Computed values

GGA-PBE run on YSc2AlN4 (C2/m) finished: volume = 11.7 Å³/atom
r²SCAN run on monoclinic Al2AsN (#8), +1% (010) biaxial strain, out-of-plane dimension fixed finished: density of states within about 0.2 eV of the Fermi level = 0.022 states/eV per atom, energy relative to the unstrained cell = 2.379 meV/atom, mean in-plane stress, positive in tension = 2.468 GPa
GGA-PBEsol run on Pt2Si (I4/mmm), +1.2% uniaxial strain along [100] finished: volume = 15.3 Å³/atom; vs experiment: unstrained Pt2Si (I4/mmm): volume = 15.49 Å³/atom (diffraction)
PET-MAD-S 1.6 (machine-learned potential) run on wurtzite zinc telluride (#186) finished: volume = 28.5 Å³/atom; vs experiment: volume = 27.59 Å³/atom (diffraction)
rev-vdW-DF2 run on W2Sn2Se7Te (P3m1) finished: density = 7.519 g/cm³, mean distance to the nearest neighbour = 2.673 Å, lattice constant a = 3.561 Å, lattice constant c = 25.85 Å, mean distance from the Sn site to its 6 nearest neighbours = 2.723 Å
GGA-PBE run on AgCrZrS4 (P2/m) finished: net magnetic moment = 0.43 μB/atom
GGA-PBE run on tetragonal SnSiO4 (#113) finished: lattice constant a = 4.525 Å, lattice constant c = 5.975 Å, density = 5.722 g/cm³, mean distance to the nearest neighbour = 1.847 Å
GGA-PBEsol run on LuTaO4 (Immm) finished: hole mass (harmonic mean over directions) = 0.951 m_e, energy relative to the Cmmm order = -25.53 meV/atom
GGA-PBE run on trigonal InGaAlSb3 (#156) finished: formation energy = -0.14 eV/atom
PET-OMat-S (machine-learned potential) run on orthorhombic TiNbRu4PtAl3 (#38) finished: volume = 14.6 Å³/atom
GGA-PBE run on trigonal In2Ga5AlN8 (#156), +1.6% (0001) biaxial strain finished: calculated band gap = 0.63 eV
MACE-MPA-0 (machine-learned potential) run on WMoO6 (P4mm) (remark: without LO-TO splitting) finished: highest zone-center phonon frequency = 964 cm-1
r²SCAN run on Sb2V2O7 (Imma) finished: net magnetic moment = 0.00 μB/atom
MACE-MPA-0 (machine-learned potential) run on Ga6NP3Sb2 (P3m1) finished: lowest optical phonon at the zone centre (negative if imaginary) = 32.10 cm⁻¹
PBE+U run on orthorhombic HfVO4 (#65), +1.6% [100] uniaxial strain finished: largest spin moment on one atom = 1.033 μB
SevenNet-0 (machine-learned potential) run on C15 ZrZn2 finished: longitudinal speed of sound in a polycrystal = 4.554 km/s, transverse speed of sound in a polycrystal = 1.986 km/s, elastic Debye temperature = 259.8 K; vs experiment: Debye temperature = 340 K (single crystal, calorimetric, T^3 term of the specific heat below 7 K)